L10 NiPt [P4/mmm] | MACE-MPA-0 (machine-learned potential) (remark: without LO-TO splitting) | top zone-centre optical mode: 215 cm-1
hcp palladium [P6₃/mmc] | GFN1-xTB (tight binding) (remark: without LO-TO splitting) | top zone-centre optical mode: 182 cm-1
Fe2Co3Pt [Cmmm] | EAM (force field) (remark: without LO-TO splitting) | top zone-centre optical mode: 319 cm-1
tetragonal Hg₅S₃Se₂ [I4̄m2] | PET-OMat-S (machine-learned potential) (remark: without LO-TO splitting) | top zone-centre optical mode: 240 cm-1
trigonal calcium nitride hydride [P3̄m1], under +4.5% shear between [112̄0] and [11̄00] | PET-OMAD-S (machine-learned potential) (remark: without LO-TO splitting) | top zone-centre optical mode: 744 cm-1
wurtzite ZnO [P63mc], +2.4% uniaxial strain along [0001], other dimensions held | LDA (remark: without LO-TO splitting) | top zone-centre optical mode: 560 cm-1 [lab value: ZnO (P63mc): highest zone-centre phonon 552 cm⁻¹ (the silent B1 mode, at 10 K, by inelastic neutron scattering, on a single crystal)]
trigonal Hf₃WFe₈ [P3m1] | PET-OMat-S (machine-learned potential) (remark: without LO-TO splitting) | top zone-centre optical mode: 335 cm-1
PbHgSeTe [P63mc] | PBE+D3(BJ) (remark: without LO-TO splitting) | top zone-centre optical mode: 158 cm-1